Simulation summary

compound  symmetry  case  method  remark  result  measured
La₃RuGa₂Zn₃  P6̄2m, no. 189  -  r2SCAN  -  volume 22.0 Å3/atom  -
ordered BaZn₀.₅Cd₀.₅  Imm2, no. 44  -  HSE06  -  formation energy from the elements -0.17 eV per atom  -
VSnSe₂Te₂  P2/m, no. 10  -  HSE06+D3(BJ)  not the ground state; doubtful  formation energy from the elements -0.46 eV per atom  -
SrHfPb₂O₆  F4̄3m, no. 216  -  HSE06  -  unit-cell parameter a 8.332 Å; crystal density 8.917 g/cc; mean nearest-neighbor separation 2.237 Å  -
ordered Y₂PTe₀.₂₅Se₀.₇₅  Imm2, no. 44  1 GPa  SG4  -  D(E) averaged from about 0.4 eV below to about 0.4 eV above E_F 0.351 states/eV per atom  -
ilmenite-type MnGeO3  R-3  -0.5% biaxial strain in the (0001) plane  PBEsol+U  -  largest atomic spin magnetic moment 4.607 Bohr magnetons  MnGeO3 (R-3): ordered moment 4.6 μB (for Mn, at 4.2 K, by neutron diffraction, on a powder)
Y2GaAlN4  C2/m  +0.5% uniaxial strain along [010]  HSE06  -  unit-cell parameter a 10.41 Å; b 3.252 Å; lattice parameter c 5.574 Å; crystal density 5.922 g/cc; mean nearest-neighbor separation 2.198 Å; minimum first-shell distance around N 2.125 Å  -
AlVNb₂O₈  Cm, no. 8  non-spin-polarized  r2SCAN  doubtful  unit-cell parameter a 12.16 Å  -
Lu₂ScAlO₆  C2/m, no. 12  -  PBEsol  -  formation energy from the elements -3.41 eV per atom  -
NbCuCo  P6₃/mmc, no. 194  -  r2SCAN+rVV10  -  formation energy from the elements 0.04 eV per atom  -
FeCo₃N  Pm3̄m, no. 221  uniaxial [110] strain of -1.2%  LDA  -  D(E) averaged from about 0.2 eV below to about 0.2 eV above E_F 0.875 states/eV per atom; spin polarisation in the vicinity of the Fermi level -64.79 %; largest atomic spin magnetic moment 2.983 Bohr magnetons  -
Ca2Ag  P-62m  -  PET-OMAD-S (machine-learned potential)  -  shear modulus (VRH average) 13.24 GPa; Hill Young's modulus E_H 34.62 GPa; E − E(I4/mcm) 10.74 meV/atom; Hill-averaged Poisson ratio 0.308; isotropic aggregate V_P 3.659 km s⁻¹; shear sound speed (polycrystalline) 1.928 km s⁻¹  -